{"compound": "Li3LuF6", "space_group": "C2/m", "method": "DFT-HSE06", "calculated energy band gap [eV]": 9.6}
{"compound": "LaYRu4B4", "space_group": "F222", "method": "DFT-r2SCAN", "calculated energy band gap [eV]": 0.0}
{"compound": "TmPb₂SbO₆", "space_group": "R3̄, #148", "method": "DFT-HSE06", "remark": "4f levels left out", "calculated energy band gap [eV]": 4.0}
{"compound": "defect chalcopyrite mercury indium selenide", "method": "HSE06+D3", "calculated energy band gap [eV]": 1.5, "observed": "band gap = 1.58 eV (experimental column of Table 2)"}
{"compound": "ScF₃ (scandium fluoride)", "space_group": "Pnma, #62", "method": "DFT-PBEsol", "calculated energy band gap [eV]": 5.9}
{"compound": "InSb₂Se₄Br", "space_group": "P3m1, #156", "method": "DFT-HSE06", "calculated energy band gap [eV]": 0.8, "observed": "InSb2Se4Br (C2/m): band gap = 1.35 eV (UV-vis diffuse reflectance)"}
{"compound": "LiSr2AgSb2", "space_group": "Pmmn", "method": "DFT-HSE06", "calculated energy band gap [eV]": 0.9}
{"compound": "MgCs₂SiO₄", "space_group": "Cmc2₁, #36", "system": "start: r²SCAN", "method": "GW (G0W0 from r2SCAN)", "calculated energy band gap [eV]": 6.9}
{"compound": "SbPS4", "space_group": "C2221", "method": "HSE06+D3", "calculated energy band gap [eV]": 2.6}
{"compound": "Cs₃OI", "space_group": "P6₃/mmc, #194", "method": "DD-r2SCANH with spin-orbit coupling", "calculated energy band gap [eV]": 4.2}
{"compound": "BeCO₃ (beryllium carbonate)", "space_group": "R3̄c, #167", "method": "DFT-HSE06", "calculated energy band gap [eV]": 6.7}
{"compound": "MgNbN2", "space_group": "R-3m", "method": "DFT-r2SCAN", "calculated energy band gap [eV]": 0.0}